- Cu1 Ni1 O2 (I4122): r2SCAN meta-GGA cell length a 4.022 Å, length of lattice vector c 10.07 Å, ρ 6.290 g/cm^3, mean NN distance 1.885 Å, d_min(O–first shell) 1.870 Å, longest O–neighbour distance in the first coordination sphere 1.929 Å
- Bi1 La1 (P4/mmm), at 4.5 GPa: r2SCAN meta-GGA cell length a 4.195 Å, length of lattice vector c 3.431 Å, ρ 9.569 g/cm^3, mean NN distance 3.426 Å, d_min(Bi–first shell) 3.426 Å, longest Bi–neighbour distance in the first coordination sphere 3.431 Å
- A15 Nb3Au, -1.5% biaxial strain parallel to (111): r2SCAN meta-GGA cell length a 5.199 Å, ρ 11.25 g/cm^3, mean NN distance 2.673 Å, d_min(Nb–first shell) 2.600 Å, longest Nb–neighbour distance in the first coordination sphere 3.261 Å, strain along the (111) plane normal 2.071 %; vs measured: unstrained Nb3Au (Pm-3n): a = 5.2 Å (experimental value quoted from earlier compilations)
- As2 In6 P1 Sb3 (Cm): r2SCAN meta-GGA cell length a 23.15 Å, b 4.454 Å, length of lattice vector c 7.722 Å, ρ 5.465 g/cm^3, mean NN distance 2.670 Å, angle between the a and c axes of the conventional cell 109.5 °
- Sn1 Te4 Zr1 (Cmc21), ε_[010] = +0.75%, uniaxial: HSE06+D3 cell length a 4.054 Å, b 16.75 Å, length of lattice vector c 11.35 Å, ρ 6.210 g/cm^3, mean NN distance 2.815 Å, d_min(Te–first shell) 2.715 Å
- Al3 Co1 W2 (R-3m): r2SCAN meta-GGA cell length a 4.981 Å, length of lattice vector c 11.34 Å, ρ 10.38 g/cm^3, mean NN distance 2.483 Å
- Cs3 Ga1 O6 Tl2 (C2/m), +1.5% biaxial strain parallel to (010): HSE06 hybrid DFT cell length a 6.007 Å, b 10.13 Å, length of lattice vector c 7.049 Å, ρ 7.853 g/cm^3, mean NN distance 2.356 Å, d_min(Cs–first shell) 2.970 Å
- Ti6PtIn (Pm-3), at 1.5 GPa: r2SCAN meta-GGA cell length a 5.103 Å, ρ 7.462 g/cm^3, mean NN distance 2.549 Å, d_min(In–first shell) 2.876 Å, longest In–neighbour distance in the first coordination sphere 2.876 Å, change in cell volume -1.051 %
- C4 Cr1 Mo2 W1 (Pmm2), Pmm2 ordering, 22% unlike pairs: r2SCAN meta-GGA cell length a 2.880 Å, b 5.555 Å, length of lattice vector c 4.962 Å, ρ 9.953 g/cm^3, mean NN distance 2.139 Å
- Ag1 Cu2 P1 S4 (I-42m): r2SCAN meta-GGA cell length a 5.499 Å, length of lattice vector c 9.724 Å, ρ 4.452 g/cm^3, mean NN distance 2.188 Å
- RbKZnTe (F-43m): DFT (PBEsol) cell length a 8.304 Å, ρ 3.683 g/cm^3, mean NN distance 3.596 Å
- RaMnSeO6 (P312), at 6 GPa: r2SCAN meta-GGA cell length a 4.891 Å, length of lattice vector c 5.853 Å, ρ 6.244 g/cm^3, mean NN distance 1.903 Å
- Cd2Hg4Se3S3 (P1): r2SCAN meta-GGA cell length a 7.401 Å, b 7.401 Å, length of lattice vector c 7.409 Å, ρ 6.816 g/cm^3, mean NN distance 2.583 Å
- Li3 Nb1 S2 Se2 (Cmm2), -1.6% biaxial strain parallel to (100): HSE06 hybrid DFT cell length a 8.597 Å, b 8.847 Å, length of lattice vector c 6.081 Å, ρ 2.411 g/cm^3, mean NN distance 2.383 Å, d_min(Nb–first shell) 2.258 Å
- 1T-ZrTe2 (P-3m1): r2SCAN+D3(BJ) cell length a 3.983 Å, length of lattice vector c 6.707 Å, ρ 6.243 g/cm^3, mean NN distance 2.902 Å, d_min(Zr–first shell) 2.902 Å, longest Zr–neighbour distance in the first coordination sphere 2.902 Å; vs measured: a = 3.95, c = 6.63 Å (octahedral, metal-rich sample), density 6.38 g/cm³
- Bi1 Ga1 Se2 Te1 (P3m1), +1.6% biaxial strain parallel to (0001): r2SCAN+D3(BJ) cell length a 4.027 Å, length of lattice vector c 9.748 Å, ρ 6.842 g/cm^3, mean NN distance 2.798 Å, d_min(Ga–first shell) 2.599 Å, longest Ga–neighbour distance in the first coordination sphere 2.829 Å